When an isolated sheet of ordered W0.5Mo0.5Se2 [#59] (1-layer) is calculated with HSE06@PBE, the computed Eg is 2.04 eV. Measurements on W0.5Mo0.5Se2 (monolayer, P63/mmc) find an optical gap of 1.57 eV (monolayer, 300 K, photoluminescence).